Calculated properties

Ce1 N6 Nb2 Sr2 (space group I4/mmm)
functional: DFT (r2SCAN)
volume: 14.9 Å³/atom

Ba1 Te4 Th1 (space group C2/m)
functional: r²SCAN+rVV10
formation energy: -1.48 eV/atom

ordered In0.75Al0.25Sb (space group P-43m)
functional: r²SCAN+rVV10
volume: 32.6 Å³/atom

RbK2Au3Sb2 (space group R-3m)
functional: r²SCAN+rVV10
shear modulus: 13 GPa
Young's modulus: 32 GPa

Pm4 Si3 (310) surface (space group I-43d)
functional: DFT (r2SCAN)
surface energy: 1.22 J/m2

O9 Se3 Te1 (space group Cc)
functional: hybrid DFT (HSE06)
calculated least direct gap: 3.70 eV
calculated band gap with spin-orbit coupling: 3.66 eV

Al2 F9 Mo1 (space group P-3m1)
functional: r²SCAN+U
density: 3.32 g/cm³
energy above competing phases: 32 meV/atom

rock-salt SrTe (space group Fm-3m)
functional: r²SCAN+rVV10
density: 4.83 g/cm³
energy above competing phases: -338 meV/atom
cohesive energy: 4.26 eV/atom
expt.: density 4.83 g/cm³ (rock-salt), cohesive energy 165 kcal/mol

NiIrSi (space group Pnma)
functional: DFT (r2SCAN)
magnetic moment: 0.00 μB/atom

HfAsTe (space group Immm)
functional: r²SCAN+rVV10
shear modulus: 69.3 GPa

B2 C6 Ca1 (space group Fmm2)
functional: diffusion Monte Carlo on cohesion (with LDA's fixed nodes, against r²SCAN)
correction by diffusion Monte Carlo to the cohesive energy: -0.05 eV per atom

Cu1 O6 V2 (space group P-1)
functional: HSEsol
remark: the magnetic order is undecided
largest atomic moment: 0.75 μB
magnetisation: 0.10 T
lead of parallel spins over the best other order: 0.0 meV per magnetic atom
expt.: ordered moment 0.7 μB (triclinic, for Cu, 0 K, powder neutron diffraction with NMR extrapolation)

As2 Ba1 Nb2 O11 (space group R-3m)
functional: DFT (r2SCAN)
volume: 15.6 Å³/atom

Cu1 Ga1 Se4 Sn1 (space group I-4)
functional: r²SCAN+rVV10
shear modulus: 24 GPa
Young's modulus: 61 GPa

Ca1 F8 Li1 Pa1 (space group I-4)
functional: a fit to the RPA's screening (on r²SCAN's bands)
inverse range of the screening: 1.41 Å⁻¹

C8 K1 O8 Y1 (space group P4/mcc)
functional: hybrid DFT (HSE06)
calculated least direct gap: 3.81 eV

Ga7 Ni5 Y1 (space group Imm2)
functional: DFT (r2SCAN)
shear modulus: 73 GPa
Young's modulus: 185 GPa

La5Ag3 (space group I4/mcm), (112) surface
functional: DFT (r2SCAN)
work function: 2.83 eV

LiMgN (space group Pnma)
functional: DFT (r2SCAN)
density: 2.43 g/cm³
energy above competing phases: -63 meV/atom
cohesive energy: 3.47 eV/atom
expt.: LiMgN (antifluorite type): density 2.41 g/cm³

Zr2PbC (space group P63/mmc)
functional: DFT (r2SCAN)
volume: 18.7 Å³/atom

wurtzite InAs (space group P63mc)
functional: r²SCAN+rVV10
relative energy of the rock-salt form: 189 meV per atom

V8Ga (space group R-3), (02-21) surface
functional: DFT (r2SCAN)
work function: 3.77 eV

Al2 O7 Pb1 Sb2 (space group R32)
functional: diffusion Monte Carlo on cohesion (with LDA's fixed nodes)
cohesive energy by diffusion Monte Carlo: 5.05 eV per atom

alpha-Fe6Ga5
functional: r²SCAN+DMFT at 600 K with a fixed double counting, paramagnetic
paramagnet's gap by DMFT: 0.0 eV
largest instantaneous local moment along one axis by DMFT: 2.25 μB
paramagnet's largest lasting local moment along one axis by DMFT: 1.69 μB